Calculated properties

| compound | space group | system | lab value | theory | remark | result |
|---|---|---|---|---|---|---|
| Nb2TaN3 | No. 187 | biaxial ε∥ = -3%, (0001) plane | - | r²SCAN | - | density of states within about 0.2 eV of the Fermi energy 0.056 states/eV per atom; elastic strain energy 52.18 meV atom⁻¹; mean in-plane stress σ∥ (positive = tensile) -26.65 GPa |
| AuCuIn | F-43m | - | - | PET-OMAD-S (machine-learned potential) | - | elastic stiffness c11 85.53 GPa; elastic stiffness c12 95.62 GPa; elastic stiffness c44 -5.22 GPa |
| ScAsSe2Te | - | two-dimensional crystal | - | SevenNet-0 (machine-learned potential) | without LO-TO splitting | highest-frequency Γ mode without LO–TO splitting 246 cm-1 |
| TiMo2 | Fmmm | +1% biaxial strain in the (010) plane | - | PBEsol | - | density of states within about 0.2 eV of the Fermi energy 1.058 states/eV per atom; avg. Fermi velocity vF 4.557 10⁵ m/s; elastic strain energy 2.828 meV atom⁻¹; mean in-plane stress σ∥ (positive = tensile) 3.196 GPa |
| Ga2AlSbAs2 | I-4m2 | - | - | PBE | - | theoretical density 4.721 g/cc; mean nearest-neighbor separation 2.534 Å; length of lattice vector a 4.180 Å; lattice parameter c 17.64 Å; mean bond length between the Sb site and its 4 nearest neighbours 2.639 Å |
| InSb-I | - | +2.4% [111] uniaxial strain | unstrained InSb (F-43m): volume 34.12 Å³/atom (diffraction) | r²SCAN | - | V/N 36 Å3/atom |
| InGa2Bi3 | P3m1 | +2.25% biaxial strain in the (10-10) plane, other dimensions held | - | PBE | - | mean nearest-neighbor separation 2.862 Å; shortest Bi–neighbor distance in the first coordination shell 2.840 Å; distance from Bi to its farthest first-shell neighbor 3.008 Å |
| CuLi2NaO2 | No. 107 | biaxial ε∥ = +1.5%, (001) plane | - | SevenNet-l3i5 (machine-learned potential) | - | elastic strain energy 1.541 meV atom⁻¹; mean in-plane stress σ∥ (positive = tensile) 1.332 GPa |
| ZrNBr | - | sheet, +2% biaxial strain in its plane | - | HSE06@PBE | - | calculated bandgap energy 2.9 eV |
| Sn6SiC5 | No. 8 | pressurized to 6 GPa | - | r²SCAN | - | distance from Sn to its farthest first-shell neighbor 3.732 Å; relative volume change -12.17 % |
| GaCaSiH | No. 156 | constrained to the CaGaGeH lattice | - | PBE | - | frequency of the lowest Γ-point optical mode (negative values denote imaginary frequencies) 134.7 cm-1 |
| TiHf3O8 | No. 10 | - | - | GW (G0W0 from PBE) | - | calculated lowest direct bandgap 4.057 eV |
| Ti2BiKO6 | No. 38 | - | - | PBE | - | formation energy per atom -2.4 eV/atom |
| CdBi2 | No. 139 | - | - | r2SCAN+rVV10 | doubtful | avg. Fermi velocity vF 10.26 10⁵ m/s |
| Sn3Ti2S5Se5 | No. 156 | - | - | HSE06 | - | calculated lowest direct bandgap 0.738 eV |
| L12 AuCu3 | Pm-3m | - | - | AM05 | without LO-TO splitting | highest-frequency Γ mode without LO–TO splitting 258 cm-1 |
| wolframite-type NbInO4 | - | - | - | PBEsol | - | frequency of the lowest Γ-point optical mode (negative values denote imaginary frequencies) 115.9 cm-1; mean high-frequency relative permittivity 5.295; long-wavelength index of refraction (isotropic average) 2.301 |
| Ru3SiGe4 | No. 156 | biaxial ε∥ = -0.75%, (0001) plane | - | SCAN | - | density of states within about 0.2 eV of the Fermi energy 0.687 states/eV per atom |
| Al2PAs | No. 198 | - | - | PBE | - | hole effective mass (harmonic mean over directions) 0.209 m0; Hill shear modulus 46.11 GPa; Hill Young's modulus EH 113.9 GPa; elastic stiffness c11 130.8 GPa; elastic stiffness c12 42.11 GPa |
| zinc blende SiGe | No. 216 | - | - | GFN1-xTB (tight binding) | - | total energy with respect to the Cm structure 18.20 meV atom⁻¹ |
| Sc4SeTe5 | No. 8 | pressurized to 4 GPa | - | HSE06 | - | calculated bandgap energy 0.7 eV |
| SnZnSb2 | No. 122 | +2.4% (001) biaxial strain, out-of-plane dimension fixed | unstrained SnZnSb2 (I-42d): band gap 0.4 eV | PBEsol | - | calculated bandgap energy 0.0 eV |
| TiSnPb2O6 | No. 123 | - | - | PBEsol | - | formation energy per atom -1.9 eV/atom |
| Ta2O5 | No. 25 | biaxial ε∥ = -1.6%, (001) plane | - | LDA | - | conduction-band effective mass 0.57 m0 |
| Y3AlO6 | Cm | +0.75% shear strain between [100] and [010] | - | PBE | - | elastic strain energy 0.232 meV atom⁻¹; shear component of the stress tensor 0.712 GPa |
| anatase TiO2 | I41/amd | +1% uniaxial strain along [110] | - | PBEsol | - | frequency of the lowest Γ-point optical mode (negative values denote imaginary frequencies) 131.9 cm-1 |
| ZnSn3O4 | No. 38 | - | - | rSCAN | - | calculated lowest direct bandgap 2.206 eV |
| Ge3Sn2C3 | No. 156 | +2.4% [0001] uniaxial strain | - | rev-vdW-DF2 | - | V/N 17 Å3/atom |
| Sn3P4 | No. 176 | - | - | LDA | - | frequency of the lowest Γ-point optical mode (negative values denote imaginary frequencies) -141.2 cm-1 |
| CoAg2Al | P3m1 | - | - | LDA (VWN) | doubtful | highest spin moment of any atom 0.979 μ_B |
| BaSrZrSnO6 | P42/m | - | - | PBEsol | - | frequency of the lowest Γ-point optical mode (negative values denote imaginary frequencies) -54.11 cm-1 |
| Co2Fe3 | No. 12 | biaxial ε∥ = -1%, (010) plane | - | PBE | - | density of states within about 0.2 eV of the Fermi energy 0.651 states/eV per atom; spin polarisation in the vicinity of the Fermi level -55.77 %; highest spin moment of any atom 2.602 μ_B; elastic strain energy 2.010 meV atom⁻¹; mean in-plane stress σ∥ (positive = tensile) -2.457 GPa |